[PBE+U] Tl2VO2F (space group C2/m): a-axis lattice constant = 5.588 Å, lattice parameter b = 3.295 Å, unit-cell parameter c = 20.58 Å, β (conventional cell) = 90.60 °
[DFT (PBEsol)] ordered Mg0.5Zn0.5O (space group P4/mmm, no. 123), +1.5% biaxial strain in the (001) plane: a-axis lattice constant = 3.049 Å, unit-cell parameter c = 4.186 Å, density ρ = 5.193 g/cm3, avg. NN distance rNN = 2.093 Å, shortest Mg nearest-neighbour distance = 2.093 Å, distance from magnesium to the furthest atom in its first coordination sphere = 2.156 Å
[DFT (PBEsol)] Sc2Sn2O7 (space group Fd-3m, no. 227), at 3 GPa: a-axis lattice constant = 10.03 Å, density ρ = 5.782 g/cm3, avg. NN distance rNN = 2.066 Å, shortest O nearest-neighbour distance = 2.026 Å, distance from oxygen to the furthest atom in its first coordination sphere = 2.172 Å, volume change = -1.542 %
[DFT (PBEsol)] BaCdSbF (space group P4/nmm, no. 129): a-axis lattice constant = 4.559 Å, unit-cell parameter c = 9.654 Å, density ρ = 6.463 g/cm3, avg. NN distance rNN = 2.785 Å [measured: a = 4.579 Å (single crystal, 200 K, single-crystal diffraction)]
[DFT (PBEsol)] BaZrPb2Se7 (space group Imma, no. 74), at 4.5 GPa: a-axis lattice constant = 8.290 Å, lattice parameter b = 9.274 Å, unit-cell parameter c = 15.72 Å, density ρ = 6.574 g/cm3, avg. NN distance rNN = 2.773 Å, shortest Se nearest-neighbour distance = 2.684 Å
[DFT (PBEsol)] SrAg4PSb (space group R3m), -2% biaxial strain in the (0001) plane: a-axis lattice constant = 4.458 Å, unit-cell parameter c = 24.82 Å, density ρ = 7.834 g/cm3, avg. NN distance rNN = 2.714 Å, shortest Sr nearest-neighbour distance = 3.140 Å, distance from strontium to the furthest atom in its first coordination sphere = 3.899 Å
[DFT (PBEsol)] α-LiGaO2, -1% uniaxial strain along [0001]: a-axis lattice constant = 2.919 Å, unit-cell parameter c = 14.29 Å, density ρ = 5.134 g/cm3, avg. NN distance rNN = 2.034 Å, shortest Ga nearest-neighbour distance = 2.003 Å, distance from gallium to the furthest atom in its first coordination sphere = 2.003 Å [measured: unstrained LiGaO2 (R-3m): a = 2.911, c = 14.466 Å (powder); unstrained LiGaO2 (orthorhombic, class 2mm, Pna21): density 4.19 g/cm³]
[DFT (PBEsol)] ordered Al0.8Ga0.2N (space group R3m, no. 160), +1.6% biaxial strain in the (0001) plane: a-axis lattice constant = 3.162 Å, unit-cell parameter c = 37.89 Å, density ρ = 3.760 g/cm3, avg. NN distance rNN = 1.905 Å, shortest Ga nearest-neighbour distance = 1.944 Å, distance from gallium to the furthest atom in its first coordination sphere = 1.959 Å
[PBE+D3(BJ)] NbPt2Se6 (space group C2/m, no. 12): a-axis lattice constant = 12.78 Å, lattice parameter b = 3.659 Å, unit-cell parameter c = 8.386 Å, density ρ = 8.314 g/cm3, avg. NN distance rNN = 2.543 Å, β (conventional cell) = 102.9 °
[DFT (r2SCAN)] TiWN (space group Cm), -1.5% biaxial strain in the (001) plane: a-axis lattice constant = 5.044 Å, lattice parameter b = 8.754 Å, unit-cell parameter c = 4.843 Å, density ρ = 11.45 g/cm3, avg. NN distance rNN = 2.065 Å, shortest Ti nearest-neighbour distance = 2.036 Å
[DFT (PBEsol)] Fe (space group Fm-3m, no. 225) (remark: doubtful): a-axis lattice constant = 3.403 Å, density ρ = 9.409 g/cm3, avg. NN distance rNN = 2.407 Å [measured: a = 3.59 Å (fcc, metastable fcc phase); Fe (α, bcc, Im-3m): density 7.87 g/cm³ (298 K)]
[PBE+D3(BJ)] ZrMoS4 (space group P-6m2, no. 187), +0.8% uniaxial strain along [0001]: a-axis lattice constant = 3.335 Å, unit-cell parameter c = 12.12 Å, density ρ = 4.488 g/cm3, avg. NN distance rNN = 2.485 Å, shortest Zr nearest-neighbour distance = 2.525 Å, distance from zirconium to the furthest atom in its first coordination sphere = 2.525 Å
[DFT (PBEsol)] ordered RbCuCl1.5Br1.5 (space group Cm, no. 8): a-axis lattice constant = 12.14 Å, lattice parameter b = 6.883 Å, unit-cell parameter c = 6.147 Å, density ρ = 4.166 g/cm3, avg. NN distance rNN = 2.569 Å, β (conventional cell) = 90.97 °
[DFT (PBE)] HfSi5C4Ge2 (space group Pmm2, no. 25): a-axis lattice constant = 3.381 Å, lattice parameter b = 3.393 Å, unit-cell parameter c = 15.11 Å, density ρ = 4.907 g/cm3, avg. NN distance rNN = 2.055 Å, shortest Ge nearest-neighbour distance = 2.303 Å
[PBE+D3(BJ)] BiTeCl (space group P6_3mc, no. 186): a-axis lattice constant = 4.245 Å, unit-cell parameter c = 12.45 Å, density ρ = 6.359 g/cm3, avg. NN distance rNN = 2.990 Å, shortest Cl nearest-neighbour distance = 2.976 Å, distance from chlorine to the furthest atom in its first coordination sphere = 2.976 Å [measured: a = 4.241 Å]
[DFT (r2SCAN)] GeSi4C (space group P3m1, no. 156): a-axis lattice constant = 3.627 Å, unit-cell parameter c = 9.065 Å, density ρ = 3.168 g/cm3, avg. NN distance rNN = 2.174 Å